Crystal	Space group	Case	Theory	Remark	Result	observed
AgTiGe	P6̄2m, No. 189	(101̄0)-oriented surface, 11.7 Å slab	PBE	-	net magnetization 0.13 μB/atom	-
ordered SnGe₂PbSe₀.₅S₃.₅	Cm, No. 8	-	rVV10	-	electron band mass 0.34 m0	-
AuCuSn₂	P312, No. 149	(112̄0)-oriented surface, 3.7 Å slab	PET-OMAD-S (machine-learned potential)	-	surface energy γ 0.66 J/m²	-
PtAuGe₈	C222, No. 21	-	PBEsol	-	formation energy from the elements -0.04 eV per atom	-
InGaNAs	P3m1, No. 156	(112̄0)-oriented surface, 7.5 Å slab	PET-MAD-S 1.6 (machine-learned potential)	-	surface energy γ 0.56 J/m²	-
ordered HgS₀.₅Te₀.₅	R3m, No. 160	(112̄0)-oriented surface, 4.4 Å slab	r²SCAN	-	average nearest-neighbor distance 2.564 Å; vertical distance between the film's topmost and bottommost nuclei 3.046 Å; minimum interatomic distance 2.481 Å	-
ordered Hf₀.₅Zr₀.₂₅Ti₀.₂₅S₂	P2/m, No. 10	isolated sheet, 2-layer	r2SCAN+rVV10	-	computed bandgap energy 0.92 eV	-
β-gallium(II) sulfide	P6₃/mmc, No. 194	-	HSE06@PBE	-	computed minimum direct band gap 2.557 eV	smallest direct gap 2.92 eV (modulated reflectance at room temperature)
SnGe₂SeTe₂	P3m1, No. 156	(112̄0)-oriented surface, 8.3 Å slab	HSE06	-	ionisation energy 4.93 eV	-
ordered Si₀.₂₅Ge₀.₇₅O₂	C2, No. 5	-	PBE	-	formation energy from the elements -1.89 eV per atom	-
Ge₂SiN₄	I4̄2d, No. 122	neutral vacancy on the silicon sublattice, 28 atoms/cell	PBEsol	-	average outward breathing displacement of the defect's nearest neighbours 0.060 Å; largest host-atom relaxation distance 0.130 Å	-
NbC (niobium(IV) carbide)	P6₃/mmc, No. 194	(101̄0)-oriented surface, 6.4 Å slab	LDA	-	computed bandgap energy 0.00 eV	bulk NbC (NaCl type, Fm-3m): band gap 0 eV (a metal, no gap)
B3 aluminium phosphide	-	(110)-oriented surface, 3.9 Å slab	HSE06	-	computed minimum direct band gap 3.225 eV	bulk AlP (F-43m): smallest direct gap 3.62 eV
AgGaS2	-	(110) film, about 8 Å thick (on the ordered crystal's own axes), with Te for the outermost S	LDA	-	computed bandgap energy 1.56 eV	-
Cs₃CoF₆	Fm3̄m, No. 225	(110)-oriented surface, 6.8 Å slab	PBE	not the ground state; doubtful: the cells may differ in a second way, such as a distortion that only some of them made, so their differences needn't come from the stated change	average nearest-neighbor distance 2.234 Å; minimum interatomic distance 1.882 Å	-
GeSi5N8	Pm	neutral N vacancy (site 6 of 8), 28-atom cell	PBE	doubtful	total spin moment ms of the cell 0.500 μ_B; maximum atom-resolved spin moment 0.050 μ_B	-
ordered AlAs₀.₅Sb₀.₅	Cm, No. 8	-	PET-OMat-S (machine-learned potential)	-	cell volume per atom 26.8 Å³/atom	-
Zn₃SSeTe	P3m1, No. 156	-	r²SCAN	-	lattice parameter a 4.050 Å; unit-cell edge length c 19.87 Å	-
ordered In₀.₅Ga₀.₅P	R3̄m, No. 166	(112̄0)-oriented surface, 5.7 Å slab	PBE	-	surface energy γ 0.67 J/m²	-
ordered AlIn₀.₅Ga₁.₅As₂N	Cm, No. 8	-	PBEsol	-	computed bandgap energy 0.73 eV	-
L12 PdPt₃	-	-	PET-OMAD-S (machine-learned potential)	-	isotropic shear modulus μ (Hill approximation) 54.94 GPa; polycrystalline Young's modulus (Hill) 153.8 GPa; highest phonon frequency at q = 0 for the cell used in the calculation 212.2 cm-1; ΔE_mix vs. Fm3̄m Pt and Fm3̄m Pd -35.46 meV/atom; Hill-averaged Poisson ratio 0.399; aggregate compressional wave velocity VP 4.114 km/s	-
wurtzite magnesia	P6₃mc, No. 186	(112̄0)-oriented surface, 5.0 Å slab	HSE06	-	computed bandgap energy 4.20 eV	bulk MgO (Fm-3m): band gap 7.8 eV
Mg₅Al₃	Amm2, No. 38	-	MACE-MPA-0 (machine-learned potential)	-	isotropic aggregate VS 2.897 km/s; θD^el 355.8 K	-
hexagonal close-packed nickel	-	-	PBEsol	-	lattice parameter a 2.445 Å; unit-cell edge length c 4.021 Å	a = 2.49 Å (α, hcp)